Calculated properties

With MACE-MPA-0+D3(BJ) (machine-learned potential), we obtain for Ti2N2ClBr (Pmm2) (+1.5% biaxial strain in the (001) plane) (remark: without LO-TO splitting) a highest phonon wavenumber at q = 0 (without LO–TO splitting) of 550 cm^-1.

Calculations on rock-salt TaC with SevenNet-0 (machine-learned potential) (remark: without LO-TO splitting) yield a highest phonon wavenumber at q = 0 (without LO–TO splitting) of 353 cm^-1.

Calculations on ordered HgTe0.5S0.5 (P-4m2) (on the lattice of Cd2TeS) with DFT (PBE) (remark: without LO-TO splitting) yield a highest phonon wavenumber at q = 0 (without LO–TO splitting) of 206 cm^-1.

With DFT (PBEsol), we obtain for PtAl2 (P4/mmm) (remark: without LO-TO splitting) a highest phonon wavenumber at q = 0 (without LO–TO splitting) of 339 cm^-1.

With DFT (PBE), we obtain for ZrMoN2 (P-3m1) (remark: without LO-TO splitting) a highest phonon wavenumber at q = 0 (without LO–TO splitting) of 540 cm^-1.

With MACE-MPA-0 (machine-learned potential), we obtain for Sr2ZrSnO6 (Amm2) (remark: without LO-TO splitting) a highest phonon wavenumber at q = 0 (without LO–TO splitting) of 735 cm^-1.

With PET-OMat-S (machine-learned potential), we obtain for 2H-ZnS (remark: without LO-TO splitting) a highest phonon wavenumber at q = 0 (without LO–TO splitting) of 323 cm^-1. Experimentally, ZnS (F-43m) has a highest zone-centre phonon of 277 cm⁻¹ (Raman scattering at room temperature).

Calculations on BN (Fmm2) (-2% uniaxial strain along [010]) with vdW-DF-cx (remark: without LO-TO splitting) yield a highest phonon wavenumber at q = 0 (without LO–TO splitting) of 1388 cm^-1. Measurements on unstrained BN (hexagonal layered (h-BN), P63/mmc) find a highest zone-centre phonon of 1365 cm⁻¹ (powder, Raman spectroscopy).